Computed values

According to r2SCAN+rVV10, C12H14FeN4O6 [P-1, #2] has an incompressibility of 18 GPa.
As measured, Bi2Te2Se (alloy, R-3m) has a bulk modulus of 38.3 GPa (synchrotron powder diffraction). According to r2SCAN+rVV10, tetradymite-type Bi2Te2Se has an incompressibility of 30 GPa.
According to DFT-r2SCAN, Rh6SrGe3Si [P-6m2, #187] has an incompressibility of 184 GPa.
At the DFT-r2SCAN level, Ga3RhRu2Zr3 [P-62m, #189] shows an incompressibility of 164 GPa.
At the DFT-r2SCAN level, NH4Ge3O8B [P-1, #2] shows an incompressibility of 53 GPa.
At the DFT-r2SCAN level, PdMg3Y [P2_1/m, #11] shows an incompressibility of 54 GPa.
According to DFT-r2SCAN, AgCu2SnSe4 [I-42m] has an incompressibility of 62 GPa.
At the DFT-r2SCAN level, Sc2Ba3Ge4O14 [C2, #5] shows an incompressibility of 95 GPa.
At the r2SCAN+rVV10 level, Mg2TeSe [I-42d] shows an incompressibility of 44 GPa.
According to DFT-r2SCAN, Zn3Al12Ge [P4/mmm] has an incompressibility of 87 GPa.
At the DFT-r2SCAN level, RuCo3La4Si4 [P-4m2, #115] shows an incompressibility of 54 GPa.
At the DFT-r2SCAN level, Au2Y6Se3S [C2/m, #12] shows an incompressibility of 76 GPa.
According to r2SCAN+rVV10, AuAgCl4 [C2/c, #15] has an incompressibility of 20 GPa.
At the DFT-r2SCAN level, V2O11S2 [P2_1/c, #14] shows an incompressibility of 45 GPa.
According to r2SCAN+U, MgV2O4 [Cm] has an incompressibility of 180 GPa.
In the lab, Ba2YCu4O8 (Cmmm) shows a bulk modulus of 108.4 GPa (powder, synchrotron X-ray diffraction in helium at room temperature). According to DFT-r2SCAN, YBCO-124 (Ba2YCu4O8) has an incompressibility of 118 GPa.
At the DFT-r2SCAN level, SrIrIn6 [Pmma] shows an incompressibility of 62 GPa.
At the r2SCAN+rVV10 level, SnAu2BaSeS3 [P1, #1] shows an incompressibility of 34 GPa.
According to DFT-r2SCAN, NiCuZn [C2/c] has an incompressibility of 165 GPa.
At the DFT-r2SCAN level, AgTaP4O13 [P2_12_12_1, #19] shows an incompressibility of 36 GPa.
At the r2SCAN+U level, SrNi(SO4)2 [R-3] shows an incompressibility of 69 GPa.
At the r2SCAN+rVV10 level, Na2Ni(CN)4·3H2O [P-1, #2] shows an incompressibility of 25 GPa.
At the DFT-r2SCAN level, V3P [P4_2/n, #86] shows an incompressibility of 214 GPa.
At the r2SCAN+rVV10 level, CuN2O6 [P-1, #2] shows an incompressibility of 37 GPa.
At the DFT-r2SCAN level, Rh7Mg4P6 [Im-3m, #229] shows an incompressibility of 167 GPa.
According to DFT-r2SCAN, Pd3Fe2 [I4/mmm, #139] has an incompressibility of 178 GPa.
According to DFT-r2SCAN, Hf4TiRh3 [Pmmm] has an incompressibility of 162 GPa.
According to DFT-r2SCAN, ZnGa6Sn [P-1] has an incompressibility of 59 GPa.
According to r2SCAN+rVV10, BiZr2Ca2Sb [P4mm, #99] has an incompressibility of 63 GPa.
At the DFT-r2SCAN level, Mo4V3Nb [P4/mmm, #123] shows an incompressibility of 233 GPa.
At the DFT-r2SCAN level, SnSrO3 [C2/m, #12] shows an incompressibility of 114 GPa.
According to DFT-r2SCAN, Sn2PdRhSr [P4/nmm, #129] has an incompressibility of 89 GPa.